Computed values

## antiperovskite Ca3SnO in Pm-3m
DFT (PBEsol) results
a-axis lattice constant: 4.779 Å
experiment: a = 4.827 Å (single crystal, 295 K, single-crystal X-ray diffraction)

## HgZnSSe in Pmm2, I substituting for Se, 1 in 8
DFT (r2SCAN) results
ΔE_sub: 0.9 eV

## 4H-tin disulfide in P6_3mc, 2D form, layer count 4
HSEsol results
calculated VBM–CBM gap: 2.0 eV
experiment: bulk SnS2 (4-layer polytype, P63mc): band gap 2.22 eV (optical absorption)

## (100) rutile-type zirconia surface in P4_2/mnm, 12.3 Å thick
DFT (PBE) results
nearest-neighbor distance averaged over all atoms: 2.044 Å
slab thickness d between the centres of the outermost atoms: 11.81 Å
minimum nearest-neighbour distance: 1.998 Å

## chlorargyrite (silver chloride)
DFT (PBE) results
a-axis lattice constant: 5.605 Å
experiment: a = 5.54 Å (sodium chloride structure, 298 K)

## WZrS3Se in P3m1, neutral W vacancy, 24-atom cell
PBE+D3(BJ) results
mean density of states in a window of roughly ±0.4 eV centred on EF: 0.461 states/eV per atom

## goethite (HFeO2), neutral Fe-site vacancy (V(Fe)), 32-atom supercell
DFT (PBE) results
net magnetic moment of the simulation cell (spin only): 3.973 Bohr magnetons
highest spin moment of any atom: 3.655 Bohr magnetons

## ordered NiGe0.25Si0.75 in Pm, neutral C at an interstitial site (C(i)), 32-atom supercell
DFT (PBEsol) results
mean density of states in a window of roughly ±0.4 eV centred on EF: 0.342 states/eV per atom

## (010) ordered NbAs0.5P0.5 surface in Imm2, 8.5 Å thick
DFT (PBEsol) results
mean density of states in a window of roughly ±0.2 eV centred on EF: 0.719 states/eV per atom

## (010) MnNa2Cl4 surface in Pbam, 18.1 Å thick
revPBE results
electron affinity χ: 3.0 eV

## (100) β-gallium oxide surface, 12.1 Å thick
DFT (PBEsol) results
remark: doubtful: it includes the strain energy of another functional's geometry
surface energy γ: 0.7 J m⁻²

## MnTl2GeTe4 in I-42m
DFT (PBEsol) results
a-axis lattice constant: 8.314 Å
cell length c: 6.756 Å
experiment: a = 8.399, c = 6.963 Å

## ZrSeTe in P3m1, 2D form, layer count 1
PBE+D3(BJ) results
mean density of states in a window of roughly ±0.2 eV centred on EF: 0.268 states/eV per atom

## Cs2Pb2BrCl5 in I4/mmm
DFT (r2SCAN) results
ρ: 4.173 g cm⁻³
nearest-neighbor distance averaged over all atoms: 3.083 Å
a-axis lattice constant: 8.014 Å
cell length c: 11.62 Å
mean interatomic distance between bromine and its 2 nearest neighbouring atoms: 2.967 Å
mean interatomic distance between chlorine and its 2 nearest neighbouring atoms: 2.835 Å

## cadmium chloride in R-3m, 2D form, layer count 1
DFT (PBE) results
electron affinity χ: 4.1 eV

## AgFeC2O6 in R-3, neutral C vacancy, 30-atom cell
DFT (PBE) results
remark: not the ground state
net magnetic moment of the simulation cell (spin only): 11 Bohr magnetons
highest spin moment of any atom: 2.526 Bohr magnetons

## ordered RuGe0.5Si0.5 in P2_1
DFT (PBEsol) results
remark: without LO-TO splitting
highest phonon wavenumber at q = 0 (without LO–TO splitting): 429 cm^-1

## ordered AlSb0.25P0.25As0.5 in Pm
DFT (PBE) results
Vickers hardness (empirical model): 5.511 GPa
longitudinal wave speed cL in a polycrystal: 5.682 km s⁻¹
transverse acoustic velocity vT in polycrystalline form: 3.230 km s⁻¹
elastic Debye temperature θD: 368.8 K

## ordered SbSBr0.5I0.5, 2D form
LAK results
calculated max. energy gap near EF: 2.283 eV
calculated gap between the highest occupied and lowest unoccupied levels: 2.283 eV

## Ag2InGaTe4 in I-4
SevenNet-l3i5 (machine-learned potential) results
volume: 33 Å3/atom

## (11-20) CoScTeSe surface in P3m1, 3.7 Å thick
DFT-LDA results
nearest-neighbor distance averaged over all atoms: 2.415 Å
slab thickness d between the centres of the outermost atoms: 2.813 Å
minimum nearest-neighbour distance: 2.286 Å

## pyrolusite (manganese dioxide)
AM05 results
mean density of states in a window of roughly ±0.4 eV centred on EF: 0.310 states/eV per atom
highest spin moment of any atom: 2.408 Bohr magnetons
experiment: ordered moment 2.34 μB (rutile, for Mn, neutron scattering)

## (001) SC16 aluminum arsenide surface, 10.4 Å thick
DFT-LDA results
electron affinity χ: 4.3 eV
experiment: AlAs (F-43m): electron affinity 3.5 eV (approximate value)

## (010) ferroelectric sodium nitrite surface, 13.5 Å thick
PBEsol+D3(BJ) results
calculated minimum direct energy gap: 1.955 eV
experiment: bulk NaNO2 (Imm2): optical gap 3.14 eV (single crystal, 298 K, approximate, optical absorption edge)